Relaxed structures from a DFT study of Er on Si's site in ZrSiO4 (I41/amd)

They can include metastable forms and reference structures, such as a clean host or a free molecule. Learned potentials proposed many of the starting structures, and made any amorphous part.

A periodic cell (ErO64Si15Zr16, charge +1), relaxed in r2SCAN with forces of up to 0.35 eV/Å left:
96
Lattice="6.6226 -6.6226 5.988 6.6226 6.6226 5.988 -6.6226 -6.6226 5.988" pbc="T T T"
O -1.247 -1.692 2.667
O 1.191 -1.466 2.686
Zr 3.691 1.664 3.643
Si -0.04 -1.638 3.744
O 3.266 -2.84 4.149
O 3.385 -0.392 4.159
O 0.004 -2.878 4.789
O -0.05 -0.428 4.841
Zr 0.004 -4.981 5.214
Si 3.308 -1.624 5.226
O 4.492 -4.945 5.63
O 4.492 1.675 5.627
O -4.551 -4.997 5.652
O -2.083 -4.989 5.707
O 2.089 -4.976 5.682
O 1.921 1.321 5.844
O 4.517 -1.656 6.302
O 2.085 -1.631 6.291
Si -3.336 -4.974 6.697
Si 3.329 -4.98 6.744
Zr -0.002 -1.683 6.718
Zr 6.603 -1.727 6.693
Zr 6.585 4.954 6.658
Si 3.358 1.627 6.76
O 6.508 -6.3 6.94
O 6.666 -3.72 7.004
O 0.09 -6.199 7.119
O 0.08 -3.766 7.121
O 6.601 0.414 7.171
O 6.616 2.851 7.171
O 3.363 -6.209 7.797
O -3.502 -6.142 7.845
O -3.437 -3.794 7.832
O 3.361 -3.767 7.816
O 3.311 0.415 7.801
O 3.259 2.86 7.773
Zr -3.337 -8.303 8.237
Zr 3.306 -8.28 8.22
Si 0.207 -4.984 8.171
Zr 3.315 -1.697 8.226
Si 6.585 1.632 8.24
Er 7.236 -5.117 8.377
O 1.211 -8.255 8.625
O -1.242 -8.212 8.625
O -1.234 -1.769 8.609
O 1.219 -1.719 8.619
O 5.39 -1.682 8.649
O 7.839 -1.795 8.704
O -1.03 -5 9.233
O 1.355 -4.985 9.284
O 5.357 1.648 9.303
O 7.8 1.637 9.323
O 5.491 -4.984 9.518
Si -0.014 -8.256 9.693
Zr 3.427 -4.983 9.734
Si -0.011 -1.723 9.678
Si 6.588 -1.697 9.739
Zr 3.27 1.637 9.729
Zr 9.891 1.655 9.779
O 10.044 -2.903 10.131
O 3.289 -0.448 10.147
O 3.275 -9.523 10.15
O 3.325 -7.072 10.16
O 3.325 -2.895 10.171
O 9.918 -0.461 10.153
O 8.319 -4.855 10.424
O -0.031 -9.494 10.719
O -0.035 -0.481 10.691
O -0.008 -7.045 10.778
O -0.01 -2.937 10.765
O 6.603 -0.45 10.782
O 6.536 -2.884 10.86
Zr -0.066 -11.606 11.221
Si 3.295 -8.298 11.221
Si 3.293 -1.663 11.225
Si 9.934 -1.691 11.21
Zr 0.075 -4.998 11.258
Zr 6.362 -4.975 11.42
O 2.043 -4.987 11.675
O 4.403 -4.965 11.763
O 2.084 -8.265 12.303
O 4.509 -8.33 12.301
O 2.074 -1.685 12.297
O 8.697 -1.72 12.258
O 11.129 -1.703 12.296
O 4.495 -1.617 12.323
Zr 6.614 -1.652 12.71
Si 3.18 -4.973 12.804
O 6.482 -6.223 13.234
O 6.559 -3.756 13.216
O 3.227 -6.196 13.848
O 3.206 -3.744 13.842
Zr 3.294 -8.26 14.221
Si 6.565 -4.986 14.282
O 5.333 -4.954 15.315
O 7.821 -4.999 15.289

A periodic cell (ErO64Si15Zr16, atomic moments summing to 1 μB), relaxed in r2SCAN with forces of up to 0.23 eV/Å left:
96
Lattice="6.6226 -6.6226 5.988 6.6226 6.6226 5.988 -6.6226 -6.6226 5.988" pbc="T T T"
O -1.211 -1.621 2.654
O 1.234 -1.583 2.712
Si -0.014 -1.636 3.747
O 1.459 1.274 3.81
Zr 3.484 1.617 3.827
O 3.318 -2.89 4.183
O 3.416 -0.46 4.161
O -0.006 -2.888 4.791
O -0.115 -0.488 4.891
Zr 0.007 -4.964 5.233
Si 3.305 -1.659 5.237
O 4.475 -5.075 5.583
O 2.079 -4.976 5.685
O -4.563 -4.929 5.689
O -2.1 -4.932 5.696
O 4.577 1.638 5.702
O 2.089 1.721 5.842
O 2.071 -1.637 6.286
O 4.502 -1.565 6.314
Zr 6.578 -1.536 6.629
Si -3.329 -4.992 6.74
Si 3.33 -4.978 6.73
O 6.22 -3.542 6.737
Zr -0.017 -1.678 6.724
Zr 6.625 5.077 6.714
Si 3.374 1.662 6.802
O 6.679 -6.162 6.981
O 0.021 -6.186 7.134
O 0.03 -3.755 7.135
O 6.647 0.485 7.183
O 6.638 2.923 7.175
O -3.292 -6.204 7.811
O 3.36 -6.178 7.82
O 3.372 -3.735 7.769
O -3.546 -3.816 7.867
O 3.357 0.44 7.859
O 3.399 2.891 7.85
Zr -3.312 -8.294 8.231
Zr 3.335 -8.256 8.23
Si 0.082 -4.97 8.211
Er 7.094 -4.547 8.228
Zr 3.299 -1.659 8.228
Si 6.617 1.714 8.246
O -1.213 -8.227 8.601
O 1.239 -8.188 8.61
O 7.774 -1.91 8.6
O -1.249 -1.728 8.64
O 1.208 -1.688 8.626
O 5.378 -1.624 8.66
O 1.285 -4.954 9.285
O -1.149 -4.942 9.272
O 5.399 1.668 9.323
O 7.832 1.677 9.323
O 5.451 -4.907 9.483
Si 0.01 -8.216 9.661
Zr 3.436 -4.962 9.745
Si -0.012 -1.689 9.69
Si 6.595 -1.679 9.721
Zr 9.907 1.638 9.742
Zr 3.304 1.667 9.749
O 3.305 -2.867 10.144
O 9.856 -0.486 10.116
O 3.289 -9.488 10.151
O 3.336 -7.054 10.176
O 9.956 -2.913 10.165
O 3.284 -0.423 10.18
O 0.048 -9.477 10.644
O -0.021 -0.447 10.71
O -0.014 -7.007 10.757
O 0.007 -2.874 10.791
O 6.652 -2.901 10.791
O 6.664 -0.445 10.763
Zr -0.059 -11.612 11.145
Si 3.292 -8.282 11.23
Zr 0.073 -4.905 11.226
Si 3.306 -1.66 11.227
Si 9.931 -1.679 11.221
Zr 6.577 -5.015 11.323
O 2.095 -4.959 11.658
O 4.515 -4.986 11.74
O 4.482 -8.358 12.336
O 2.061 -8.26 12.288
O 2.098 -1.67 12.31
O 4.543 -1.669 12.274
O 8.726 -1.677 12.3
O 11.159 -1.638 12.274
Zr 6.636 -1.658 12.7
Si 3.275 -4.977 12.761
O 6.597 -6.215 13.19
O 6.606 -3.737 13.176
O 3.24 -6.214 13.811
O 3.28 -3.759 13.827
Zr 3.295 -8.291 14.221
Si 6.617 -4.97 14.225
O 5.371 -4.985 15.259
O 7.85 -4.975 15.273

A periodic cell (ErO168Si41Zr42, charge -1), relaxed in r2SCAN with forces of up to 0.12 eV/Å left:
252
Lattice="-13.2452 0 5.988 -6.6226 -13.2452 0 3.3113 3.3113 14.9701" pbc="T T T"
O -4.544 -8.272 0.307
Si -3.325 -4.981 0.749
O -6.636 -12.825 0.975
O -9.921 -12.814 1.827
O -3.343 -6.21 1.816
O -3.322 -3.763 1.821
Er -6.252 -11.257 2.236
Si -6.632 -4.954 2.24
Zr -3.298 -1.651 2.245
O -5.463 -8.5 2.617
O -7.882 -8.27 2.672
O -5.397 -1.653 2.676
O -1.221 -1.652 2.665
O -12.029 -11.587 3.33
O -7.847 -4.97 3.318
O -5.411 -4.963 3.31
O -7.841 -11.582 3.509
Si -6.654 -8.313 3.724
Zr -9.945 -4.977 3.746
Zr -3.321 -4.973 3.734
Si -6.616 -1.659 3.749
Zr -9.841 -11.599 3.779
O -9.951 -9.501 4.167
O -9.954 -7.06 4.175
O -3.371 -7.081 4.153
O -9.934 -2.879 4.166
O -3.31 -2.89 4.169
O -3.309 -0.454 4.177
O -13.257 -9.498 4.822
O -6.603 -9.533 4.804
O -13.259 -7.066 4.824
O -6.59 -7.081 4.779
O -6.619 -2.885 4.811
O -6.631 -0.443 4.824
O -0.095 -0.519 4.902
Zr -13.237 -11.593 5.239
Si -9.945 -8.286 5.238
Zr -6.631 -4.98 5.225
Si -9.937 -1.665 5.246
Si -3.316 -1.672 5.245
Zr -6.606 -11.666 5.321
Zr -13.253 -4.961 5.259
O -17.818 -11.567 5.693
O -15.357 -11.556 5.697
O -11.169 -11.591 5.686
O -11.159 -4.974 5.668
O -8.72 -4.978 5.663
O -4.54 -4.975 5.651
O -2.099 -4.987 5.652
O -8.725 -11.615 5.752
O -15.361 -8.335 6.326
O -11.159 -8.289 6.32
O -8.718 -8.289 6.303
O -4.53 -8.301 6.333
O -11.153 -1.676 6.315
O -8.713 -1.675 6.31
O -4.542 -1.663 6.31
O -2.112 -1.693 6.337
Zr -13.253 -8.288 6.735
Zr -6.626 -8.308 6.727
Si -9.94 -4.974 6.737
Si -3.321 -4.975 6.719
Zr -6.631 -1.666 6.737
Zr -13.251 -1.575 6.701
Si -16.583 -11.619 6.755
Si -9.965 -11.596 6.769
O -6.641 -6.208 7.137
O -6.635 -3.766 7.144
O -13.24 -10.376 7.169
O -6.653 -10.372 7.199
O -13.261 -6.203 7.165
O -13.249 -3.754 7.162
O -6.623 0.428 7.166
O 0.004 0.405 7.216
O -9.959 -10.373 7.839
O -9.942 -6.198 7.804
O -3.319 -6.191 7.791
O -9.94 -3.759 7.813
O -3.326 -3.754 7.791
O -9.932 0.397 7.809
O -3.344 0.43 7.839
O -16.776 -10.432 7.868
Si -13.234 -11.599 8.239
Zr -16.585 -8.304 8.234
Zr -9.943 -8.286 8.236
Zr -3.312 -8.277 8.248
Si -13.256 -4.97 8.226
Si -6.642 -4.988 8.211
Zr -9.942 -1.663 8.248
Zr -3.32 -1.653 8.233
Si 0.008 1.648 8.257
O -7.84 -1.68 8.645
O -14.491 -8.31 8.659
O -12.044 -8.29 8.659
O -7.854 -8.281 8.652
O -5.41 -8.285 8.66
O -5.409 -1.657 8.655
O -1.223 -1.676 8.665
O -12.021 -1.613 8.69
O -14.443 -11.592 9.314
O -12.014 -11.599 9.314
O -14.479 -4.992 9.297
O -12.037 -4.993 9.302
O -7.856 -4.983 9.292
O -5.419 -4.986 9.273
O -1.214 1.641 9.325
O 1.239 1.663 9.31
Si -13.266 -8.299 9.729
Si -6.635 -8.285 9.725
Zr -9.949 -4.982 9.727
Zr -3.32 -4.947 9.681
Si -13.259 -1.664 9.739
Si -6.63 -1.66 9.725
Si 0.001 -1.664 9.73
Zr -3.305 1.655 9.742
O -18.436 -11.999 9.767
Zr -16.511 -11.636 9.897
O -3.306 -7.04 10.142
O -3.328 -2.852 10.127
O -16.547 -9.51 10.174
O -9.941 -9.501 10.166
O -9.951 -7.069 10.152
O -9.95 -2.912 10.173
O -9.796 -0.489 10.196
O -3.311 -0.425 10.16
O -13.25 -9.512 10.809
O -6.642 -9.505 10.796
O -13.267 -7.077 10.795
O -6.645 -7.061 10.791
O -13.244 -2.919 10.779
O -6.634 -2.88 10.789
O -6.629 -0.444 10.804
O 0.002 -0.443 10.8
Si -16.57 -8.287 11.235
Si -9.951 -8.28 11.232
Si -3.316 -8.261 11.212
Zr -13.25 -4.987 11.213
Zr -6.636 -4.971 11.203
Si -3.315 -1.648 11.221
Zr -6.591 1.646 11.233
Zr 0.004 1.646 11.228
Si -9.913 -1.7 11.252
O -11.164 -4.989 11.649
O -8.728 -4.987 11.647
O -4.542 -4.894 11.577
O -2.084 -4.843 11.551
O 2.091 1.608 11.634
O -15.282 -11.608 11.725
O -4.521 1.66 11.662
O -2.088 1.654 11.657
O -17.739 -11.492 11.882
O -15.342 -8.269 12.298
O -11.171 -8.283 12.301
O -8.735 -8.274 12.305
O -4.562 -8.259 12.25
O -11.147 -1.653 12.307
O -8.708 -1.709 12.339
O -4.535 -1.642 12.291
O -2.092 -1.648 12.287
Si -3.3 -4.889 12.615
Zr -13.254 -8.291 12.728
Zr -6.655 -8.289 12.716
Si -9.946 -4.98 12.723
Zr -13.254 -1.687 12.73
Zr -6.623 -1.662 12.726
Zr -0.001 -1.665 12.723
Si -3.301 1.665 12.732
Si -9.854 1.668 12.831
O -6.649 -10.394 13.125
O -13.237 -6.206 13.138
O -6.622 -6.183 13.139
O -13.239 -3.77 13.133
O -6.674 -3.746 13.109
O -0.004 0.42 13.149
O -13.225 -10.377 13.163
O -6.596 0.426 13.163
O -3.226 -6.147 13.576
O -3.324 -3.694 13.722
O -9.93 -10.362 13.802
O -9.952 -6.198 13.797
O -9.951 -3.762 13.796
O -3.306 0.445 13.799
O -16.419 -10.361 13.891
O -9.856 0.424 13.867
Zr -3.39 -8.26 14.137
Zr -9.948 -8.277 14.236
Si -13.241 -4.986 14.205
Si -6.666 -4.95 14.196
Zr -9.93 -1.671 14.243
Zr -3.314 -1.625 14.218
Si -6.599 1.647 14.233
Si -0.007 1.646 14.215
O -5.485 -8.37 14.558
O -5.403 -1.667 14.647
O -1.229 -1.654 14.641
O -14.466 -8.275 14.65
O -12.033 -8.286 14.653
O -7.881 -8.276 14.669
O -12.022 -1.675 14.651
O -7.838 -1.67 14.659
O -14.468 -4.98 15.257
O -12.031 -4.979 15.289
O -7.878 -4.986 15.277
O -5.456 -4.833 15.254
O -7.806 1.64 15.319
O 1.208 1.643 15.284
O -5.38 1.654 15.303
O -1.224 1.656 15.291
Zr -3.36 -4.925 15.555
Si -13.25 -8.285 15.726
Si -6.628 -8.294 15.712
O -3.719 -6.85 15.699
Zr -9.945 -4.981 15.723
Si -6.619 -1.664 15.727
Zr -3.302 1.67 15.732
Zr -9.908 1.644 15.751
O -3.312 -2.85 16.133
O -3.32 -0.415 16.148
O -16.568 -9.494 16.156
O -9.949 -9.496 16.159
O -9.96 -7.062 16.156
O -9.938 -2.893 16.152
O -9.936 -0.46 16.16
O -13.245 -9.503 16.8
O -13.253 -7.061 16.791
O -6.582 -7.056 16.761
O -13.235 -2.88 16.791
O -6.642 -2.874 16.808
O -6.608 -0.442 16.795
Si -9.936 -8.278 17.238
Zr -13.246 -4.968 17.196
Zr -6.628 -4.978 17.204
Si -9.939 -1.676 17.229
Zr -6.61 1.649 17.223
O -11.16 -4.97 17.644
O -8.722 -4.973 17.642
O -8.707 1.614 17.628
O -4.525 1.657 17.65
O -15.335 -8.287 18.259
O -11.168 -8.281 18.305
O -11.16 -1.672 18.297
O -8.72 -1.67 18.299
Zr -13.265 -8.277 18.724
Si -9.94 -4.969 18.716
Si -9.935 1.619 18.692
O -13.269 -6.185 19.116
O -13.241 -3.753 19.14
O -6.63 2.876 19.153
O -9.951 2.866 19.694
O -9.935 0.417 19.776
Si -13.256 -4.979 20.202
O -12.038 -1.677 20.64

A periodic cell (ErO168Si41Zr42, charge +1), relaxed in r2SCAN with forces of up to 0.10 eV/Å left:
252
Lattice="-13.2452 0 5.988 -6.6226 -13.2452 0 3.3113 3.3113 14.9701" pbc="T T T"
O -4.516 -8.261 0.331
Si -3.299 -4.953 0.745
O -6.705 -12.905 0.958
O -6.582 -10.316 1.009
O -9.883 -12.805 1.82
O -3.302 -6.176 1.82
O -3.305 -3.743 1.826
Si -6.612 -4.979 2.244
Zr -3.291 -1.647 2.246
Er -6.031 -11.691 2.388
O -5.383 -8.402 2.718
O -7.835 -8.285 2.663
O -5.389 -1.653 2.674
O -1.215 -1.663 2.671
O -12.017 -11.588 3.306
O -7.832 -4.972 3.319
O -5.394 -4.969 3.32
O -7.773 -11.588 3.52
Zr -9.876 -11.584 3.733
Zr -9.925 -4.97 3.737
Zr -3.306 -4.948 3.744
Si -6.612 -1.657 3.742
Si -6.635 -8.304 3.754
O -9.924 -9.5 4.179
O -9.92 -7.059 4.166
O -3.312 -7.061 4.154
O -9.912 -2.874 4.167
O -3.302 -2.868 4.171
O -3.298 -0.426 4.178
O -13.253 -9.495 4.811
O -13.242 -7.061 4.812
O -6.61 -7.062 4.805
O -6.616 -2.874 4.816
O -6.626 -0.439 4.813
O -0.018 -0.411 4.841
O -6.683 -9.497 4.869
Zr -13.243 -11.588 5.202
Si -9.926 -8.275 5.243
Zr -13.233 -4.973 5.236
Zr -6.618 -4.968 5.228
Si -9.924 -1.651 5.234
Si -3.3 -1.649 5.244
Zr -6.891 -11.586 5.424
O -17.786 -11.601 5.643
O -15.318 -11.595 5.705
O -11.212 -11.588 5.673
O -8.844 -11.579 5.749
O -11.145 -4.975 5.658
O -8.706 -4.965 5.667
O -4.526 -4.96 5.657
O -2.085 -4.961 5.658
O -15.337 -8.31 6.321
O -11.147 -8.269 6.313
O -8.714 -8.269 6.328
O -4.518 -8.318 6.275
O -11.137 -1.668 6.313
O -4.521 -1.656 6.314
O -2.082 -1.655 6.32
O -8.714 -1.613 6.324
Si -16.574 -11.583 6.693
Zr -13.231 -8.27 6.728
Zr -6.619 -8.256 6.737
Si -9.93 -4.971 6.732
Si -3.307 -4.961 6.728
Zr -13.258 -1.652 6.663
Zr -6.605 -1.659 6.73
Si -10.06 -11.586 6.8
O -6.617 -6.179 7.15
O -13.165 -10.36 7.153
O -6.659 -10.367 7.224
O -13.243 -6.193 7.162
O -13.215 -3.75 7.165
O -6.628 -3.739 7.155
O -6.539 0.431 7.152
O -0.113 0.418 7.243
O -16.665 -10.403 7.836
O -9.978 -10.359 7.845
O -9.932 -6.178 7.817
O -3.313 -6.187 7.792
O -9.938 -3.744 7.804
O -3.308 -3.748 7.805
O -3.352 0.432 7.845
O -10.089 0.487 7.841
Si -13.056 -11.587 8.186
Zr -9.929 -8.268 8.244
Zr -3.302 -8.262 8.217
Zr -16.554 -8.23 8.23
Si -13.237 -4.968 8.229
Si -6.624 -4.959 8.224
Zr -9.932 -1.689 8.227
Zr -3.304 -1.66 8.246
Si -0.001 1.652 8.289
O -14.456 -8.297 8.644
O -5.395 -8.273 8.642
O -12.016 -8.27 8.662
O -7.836 -8.265 8.66
O -5.399 -1.658 8.659
O -1.214 -1.687 8.665
O -7.842 -1.619 8.65
O -12.019 -1.484 8.68
O -14.272 -11.594 9.263
O -11.918 -11.585 9.328
O -14.457 -4.969 9.304
O -12.02 -4.971 9.307
O -7.845 -4.956 9.295
O -5.403 -4.964 9.29
O 1.249 1.64 9.302
O -1.2 1.674 9.364
Zr -16.175 -11.575 9.632
Si -13.24 -8.284 9.725
Si -6.611 -8.277 9.726
Zr -9.932 -4.967 9.735
Zr -3.308 -4.96 9.717
Si 0.011 -1.66 9.73
Si -13.254 -1.627 9.738
Si -6.62 -1.64 9.726
Zr -3.245 1.659 9.773
O -16.413 -9.508 10.145
O -3.308 -7.06 10.131
O -3.309 -2.869 10.149
O -9.95 -2.844 10.135
O -9.909 -9.493 10.174
O -9.927 -7.051 10.161
O -9.841 -0.391 10.151
O -3.284 -0.433 10.174
O -18.165 -11.467 10.414
O -13.231 -9.513 10.795
O -6.607 -9.501 10.794
O -13.248 -7.066 10.799
O -6.62 -7.053 10.791
O -13.218 -2.863 10.79
O -6.632 -2.859 10.796
O -6.608 -0.411 10.795
O 0.008 -0.437 10.798
Si -16.522 -8.283 11.213
Si -9.922 -8.27 11.236
Si -3.309 -8.284 11.203
Zr -13.24 -4.966 11.214
Zr -6.619 -4.963 11.212
Si -3.298 -1.66 11.235
Si -9.914 -1.626 11.217
Zr -6.503 1.66 11.261
Zr 0.031 1.654 11.251
O -15.344 -11.566 11.611
O -11.15 -4.965 11.645
O -8.717 -4.954 11.64
O -4.531 -4.932 11.614
O -2.084 -4.941 11.619
O -4.483 1.656 11.682
O -2.058 1.655 11.687
O -17.929 -11.892 11.814
O -15.321 -8.258 12.303
O -11.149 -8.277 12.298
O -8.706 -8.27 12.309
O -4.539 -8.282 12.26
O -8.702 -1.655 12.296
O -4.525 -1.651 12.299
O -2.078 -1.667 12.305
O -11.141 -1.629 12.283
Zr -13.231 -8.265 12.724
Zr -6.619 -8.272 12.717
Si -9.931 -4.97 12.718
Si -3.309 -4.943 12.684
Zr -13.235 -1.671 12.73
Zr -6.609 -1.666 12.723
Zr 0.012 -1.663 12.722
Si -9.863 1.643 12.737
Si -3.265 1.652 12.763
O -13.219 -10.374 13.138
O -6.604 -10.375 13.147
O -13.235 -6.184 13.136
O -6.63 -6.177 13.127
O -13.234 -3.749 13.134
O -6.626 -3.745 13.138
O -6.606 0.445 13.136
O 0.006 0.431 13.145
O -16.572 -10.365 13.743
O -3.321 -6.179 13.712
O -9.917 -10.367 13.815
O -9.93 -6.188 13.79
O -9.933 -3.749 13.788
O -3.305 -3.738 13.773
O -9.912 0.427 13.775
O -3.291 0.429 13.817
Zr -9.923 -8.277 14.227
Zr -3.354 -8.279 14.194
Si -13.237 -4.967 14.212
Si -6.63 -4.967 14.21
Zr -9.921 -1.684 14.215
Zr -3.296 -1.668 14.234
Si -6.603 1.657 14.221
Si -0.001 1.65 14.219
O -14.459 -8.285 14.635
O -12.022 -8.277 14.637
O -5.427 -8.254 14.6
O -12.018 -1.656 14.635
O -7.831 -1.655 14.638
O -5.395 -1.658 14.641
O -1.204 -1.651 14.644
O -7.845 -8.278 14.667
O -14.46 -4.968 15.276
O -12.019 -4.966 15.285
O -7.845 -4.972 15.287
O -5.412 -4.959 15.278
O 1.216 1.62 15.283
O -7.838 1.662 15.265
O -5.391 1.652 15.294
O -1.216 1.665 15.295
Si -13.24 -8.281 15.708
Si -6.603 -8.273 15.717
Zr -9.929 -4.978 15.718
Zr -3.322 -5.011 15.666
Si -6.613 -1.659 15.715
Zr -9.915 1.644 15.719
Zr -3.298 1.652 15.733
O -16.55 -9.506 16.114
O -9.939 -9.499 16.145
O -9.938 -7.063 16.138
O -9.926 -2.884 16.133
O -3.284 -2.886 16.148
O -9.922 -0.452 16.121
O -3.303 -0.44 16.151
O -13.239 -9.503 16.779
O -13.242 -7.061 16.78
O -6.584 -7.059 16.797
O -13.226 -2.879 16.79
O -6.614 -2.877 16.788
O -6.612 -0.437 16.785
Si -9.931 -8.28 17.215
Zr -13.238 -4.966 17.204
Zr -6.608 -4.969 17.212
Si -9.923 -1.664 17.207
Zr -6.601 1.648 17.208
O -11.147 -4.969 17.632
O -8.706 -4.971 17.638
O -11.129 1.609 17.604
O -8.692 1.61 17.597
O -4.518 1.649 17.639
O -15.329 -8.281 18.252
O -11.158 -8.277 18.286
O -11.143 -1.662 18.28
O -8.703 -1.664 18.278
Zr -13.26 -8.281 18.68
Si -9.929 -4.968 18.706
Si -9.908 1.62 18.671
O -13.248 -6.197 19.136
O -13.229 -3.755 19.134
O -6.618 2.878 19.128
O -9.916 2.857 19.685
O -9.916 0.413 19.756
Si -13.24 -4.973 20.206
O -12.011 -1.654 20.635
